Calculated properties

In2NP(11-20) surface (P3m1), 7.6 Å thick film by DFT (PBEsol) → calculated band gap 0.66 eV
layered LiO2Ti(11-20) surface, 5.8 Å thick film by r2SCAN meta-GGA → calculated band gap 0.00 eV
silver copper sulfide (Pnma) by DFT (PBEsol) → calculated band gap 0.36 eV [measured: AgCuS (room-temperature orthorhombic (beta), Cmc21): band gap 0.9 eV (optical diffuse reflectance)]
Al2In2N3P (Cm) by PBE+D3(BJ) → calculated band gap 0.00 eV
Sn2CuAu intermetallic (P-3m1) by DFT-LDA → calculated band gap 0.00 eV
rock-salt SnSe (Fm-3m), (110) surface, 6.4 Å film by DFT (PBEsol) → calculated band gap 0.00 eV [measured: bulk SnSe (Pnma): band gap 0.9 eV (indirect)]
AgIn intermetallic (C2/m) by optB88-vdW → calculated band gap 0.00 eV
BiSb (P21/m), (010) surface, 4.5 Å film by rVV10 → calculated band gap 0.00 eV
Sn5Si3 (P-43m) by HSE06 hybrid DFT → calculated band gap 0.24 eV
InAlPSb (P3m1), (11-20) surface, 6.4 Å film by DFT (PBE) → calculated band gap 0.33 eV
RuCo4 intermetallic (C2/m), (001) face, 10.5 Å thick film by vdW-DF-C09 → calculated band gap 0.00 eV
ordered AlAs0.25Sb0.75(010) surface (Cm), 6.4 Å thick film by TPSS (remark: doubtful: so small a gap may close between the k-points) → calculated band gap 0.02 eV
AgCl6CsInK (F-43m) by r2SCAN meta-GGA → calculated band gap 1.55 eV
MgZn2O3 (Cm) by DFT-LDA → calculated band gap 1.49 eV [measured: MgZn2O3 (alloy, P63mc): band gap 3.99 eV (film, optical transmission)]
Bi2GeS2Te2 (R3m), 2D slab, 2 layers thick by HSEsol (remark: doubtful) → calculated band gap 0.54 eV
indium scandium nitride (In2Sc5N7) (C2/m) by DFT (PBE) → calculated band gap 0.89 eV
ordered InSe0.5S0.5 (P3m1) by PBE+D3(BJ) → calculated band gap 0.50 eV
t-hafnium dioxide(100) surface, 7.2 Å thick film by DFT (PBE) → calculated band gap 3.81 eV [measured: bulk HfO2 (monoclinic, P21/c): band gap 6.0 eV (approximate)]
ordered Mg0.5Zn0.5O(11-20) surface (P3m1), 9.8 Å thick film by r2SCAN meta-GGA → calculated band gap 2.60 eV [measured: Mg0.5Zn0.5O (alloy): band gap 4.5 eV (film, metastable solid solution)]
hafnium titanium zirconium oxide (HfTiZr2O8) (P-1) by LAK → calculated band gap 2.94 eV
magnesium cadmium zinc oxide (Mg2CdZn3O6) (R3) by LAK → calculated band gap 1.93 eV
layered hexagonal AlN (P63/mmc), (10-10) surface, 8.6 Å film by MS2 → calculated band gap 2.16 eV [measured: bulk AlN (wurtzite, P63mc): band gap 6.2 eV (300 K, direct)]
CdZnCl4 (C2/m) by DFT-LDA → calculated band gap 3.31 eV
Ca4I4Si (P-43m) by HSE06 hybrid DFT → calculated band gap 1.13 eV
ClLuO3Ti (C2/m) by DFT (PBE) → calculated band gap 3.10 eV
gallium(II) selenide, 2D slab by DFT (PBEsol) → calculated band gap 2.08 eV
Ta (Im-3m), (001) surface, 8.2 Å film by LDA (VWN) → calculated band gap 0.00 eV [measured: bulk Ta (Im-3m): band gap 0 eV (a metal, no gap)]
GaAl2P2N (Imm2) by DFT-LDA → calculated band gap 0.76 eV
zinc-blende GaP (F-43m), (110) surface, 9.7 Å film by HSE06@PBE → calculated band gap 1.68 eV [measured: bulk GaP (sphalerite, F-43m): band gap 2.24 eV (298 K)]
Cu4HgSe8Si2Zn (C2) by HSEsol → calculated band gap 1.30 eV
Li2Zn2AsP (P-4m2) by HSE06 hybrid DFT → calculated band gap 1.60 eV
barium strontium silver arsenide (BaSrAg4As4) (I41/amd) by RPBE+D3 → calculated band gap 0.00 eV